DFT results

When Pd2As in Cmc21 (-1.5% biaxial strain in the (001) plane) is calculated with DFT-PBE, the average volume per atom is 15.7 Å^3/atom. Experiment gives unstrained Pd2As (Cmc21) a volume of 14.98 Å³/atom (diffraction).

When Co₂GeSi in P2₁ is calculated with DFT-PBE, the average volume per atom is 11.7 Å^3/atom.

When SrNb₃O₆ in R3m is calculated with DFT-PBE, the average volume per atom is 12.2 Å^3/atom.

We ran DFT-r2SCAN on HfTi7Si7Ge in Pm (at 1.5 GPa) and found that its average volume per atom is 15.1 Å^3/atom.

We ran PET-OMAD-S (machine-learned potential) on Hf₂TiN₃ in C2/m (Immm order) and found that its average volume per atom is 10.7 Å^3/atom.

We ran rigid-ion Morse (force field) on SrO in P6₃/mmc (started as wurtzite) and found that its average volume per atom is 21.0 Å^3/atom. In experiments on SrO (Fm-3m), the volume is 17.18 Å³/atom (diffraction).

We ran PET-OMat-S (machine-learned potential) on SrC₂N₂S₂ in C2/c (-0.8% uniaxial strain along [010]) and found that its average volume per atom is 19.9 Å^3/atom. When unstrained SrC2N2S2 (C2/c) is measured, the volume is 19.12 Å³/atom (diffraction).

When MoSSe in P6̄m2 (P-6m2 order with 35% unlike pairs) is calculated with PBE+D3(BJ), the average volume per atom is 18.4 Å^3/atom.

When 3C-SiC is calculated with PBE+D3(BJ), the average volume per atom is 10.4 Å^3/atom. As measured, it has a volume of 10.35 Å³/atom (diffraction).

When IrCo₂Si₆ in P3̄m1 is calculated with DFT-PBEsol, the average volume per atom is 13.4 Å^3/atom.

We ran DFT-PBE on TmCo₂In₇ in I4/mmm and found that its average volume per atom is 21.8 Å^3/atom.

When HgSn₃S₄ in R3̄m is calculated with MACE-MPA-0 (machine-learned potential), the average volume per atom is 24.0 Å^3/atom.

When La3In4Cl in I4/mcm is calculated with PET-OMat-S (machine-learned potential), the average volume per atom is 28.5 Å^3/atom.

When Ga3Al2BN6 in Cm (at 4 GPa) is calculated with SevenNet-0 (machine-learned potential), the average volume per atom is 10.1 Å^3/atom.

When CoNi₃Si₈ in Pm3̄m is calculated with DFT-PBE, the average volume per atom is 13.2 Å^3/atom.

We ran SevenNet-l3i5 (machine-learned potential) on BaB6 in Pm-3m and found that its average volume per atom is 11.2 Å^3/atom. Experimentally, it has a volume of 11.11 Å³/atom (diffraction).

We ran PET-OMat-S+D3(BJ) (machine-learned potential) on WMoS₂Se₂ in P3m1 (+1% biaxial strain in the (0001) plane) and found that its average volume per atom is 18.9 Å^3/atom.

When PtAu in Pm3̄m is calculated with EAM (force field), the average volume per atom is 16.3 Å^3/atom.

When ZrTiSi₂ in P2₁/m (+1% biaxial strain in the (100) plane) is calculated with DFT-PBE, the average volume per atom is 16.7 Å^3/atom.

We ran DFT-PBEsol on PtInAl in F4̄3m (+2.4% biaxial strain in the (001) plane) and found that its average volume per atom is 19.8 Å^3/atom.

When A15 V₃Ga is calculated with MACE-MPA-0 (machine-learned potential), the average volume per atom is 13.7 Å^3/atom.

When B1 ZrN is calculated with SevenNet-0 (machine-learned potential), the average volume per atom is 12.3 Å^3/atom. When ZrN (Fm-3m) is measured, the volume is 11.99 Å³/atom (diffraction).

When Rb₂Fe₂As₂O₇ in Imm2 is calculated with PBE+U, the average volume per atom is 20.4 Å^3/atom.

We ran DFT-PBE on Sc₂InAlN₄ in C2/m and found that its average volume per atom is 11.1 Å^3/atom.

We ran DFT-PBE on antiperovskite Cr₃GaN and found that its average volume per atom is 11.2 Å^3/atom.

We ran DFT-PBEsol on ZrTiO₄ in I4̄m2 (+1.6% biaxial strain in the (001) plane) and found that its average volume per atom is 12.9 Å^3/atom.

When Ti₂HfCN₂ in P3m1 is calculated with TPSS, the average volume per atom is 10.5 Å^3/atom.

When hcp Pt in P63/mmc is calculated with DFT-PBE, the average volume per atom is 15.7 Å^3/atom. Experiment gives Pt (Fm-3m) a volume of 15.08 Å³/atom (diffraction).

When wurtzite AlP in P63mc is calculated with DFT-PBE, the average volume per atom is 20.9 Å^3/atom.

We ran DFT-PBEsol on HfO₂ in P4₂/nmc (+2% uniaxial strain along [001]) and found that its average volume per atom is 11.1 Å^3/atom. Experimentally, unstrained HfO2 (P21/c) has a volume of 11.53 Å³/atom (diffraction).

We ran MEAM (force field) on CaF2-type PtAl₂ (+1% biaxial strain in the (001) plane) and found that its average volume per atom is 17.5 Å^3/atom. Measurements on unstrained PtAl2 (Fm-3m) find a volume of 17.20 Å³/atom (diffraction).

We ran MS2 on GaAlP₂ in P3m1 (-0.75% uniaxial strain along [11-20]) and found that its average volume per atom is 20.5 Å^3/atom.